Calculated properties

1. Ba₂GaSe₄ [P2₁/c, no. 14]: r2SCAN+D4 ΔEf -1.68 eV atom⁻¹
2. Cd₄As₂I₃ [Pa-3, no. 205]: BEEF-vdW ΔEf -0.38 eV atom⁻¹
3. RbPSe₆ [Pca2₁, no. 29]: rev-vdW-DF2 ΔEf -0.33 eV atom⁻¹
4. LiIO3 [P63]: revPBE ΔEf -0.79 eV atom⁻¹; vs lab value: formation enthalpy = -120.31 kcal/mol (298 K)
5. YNiSb [F-43m, no. 216]: r²SCAN ΔEf -0.99 eV atom⁻¹
6. Na₂Ga₂GeS₆ [Fdd2, no. 43]: rev-vdW-DF2 ΔEf -0.85 eV atom⁻¹
7. CdMoTeO₆ [P-42₁m, no. 113]: rVV10 ΔEf -1.67 eV atom⁻¹
8. In₄(P₂S₆)₃ [P2₁/c, no. 14]: BLYP (remark: it relaxed far from the starting structure) ΔEf -0.33 eV atom⁻¹
9. tetragonal PbTiO₃: B3LYP (remark: it relaxed far from the starting structure) ΔEf -2.54 eV atom⁻¹; vs lab value: formation enthalpy = -1194 kJ/mol (298 K, Kubaschewski's thermochemical tables)
10. K2Si2O5 [Cc]: PBE ΔEf -2.51 eV atom⁻¹; vs lab value: formation enthalpy = -2508.7 kJ/mol (monoclinic, 298 K)
11. ScCl₃ [R-3, no. 148]: r2SCAN+D3 ΔEf -2.50 eV atom⁻¹; vs lab value: formation enthalpy = -922 kJ/mol (298 K)
12. ThSi2 [P6/mmm]: AM05 ΔEf -0.72 eV atom⁻¹; vs lab value: formation enthalpy = -174.1 kJ/mol (hexagonal, 298 K)
13. antifluorite Li₂O: MS2 ΔEf -1.89 eV atom⁻¹; vs lab value: formation enthalpy = -596 kJ/mol (298 K)
14. CaF₂ [Fm-3m, no. 225]: r2SCAN+D4 ΔEf -4.27 eV atom⁻¹; vs lab value: formation enthalpy = -1219.6 kJ/mol (fluorite, 298 K)
15. Ba₃Dy₂P₄S₁₆ [Pbcn, no. 60]: HSE06 ΔEf -1.33 eV atom⁻¹
16. La₃Te₄ [I-43d, no. 220]: LDA ΔEf -1.64 eV atom⁻¹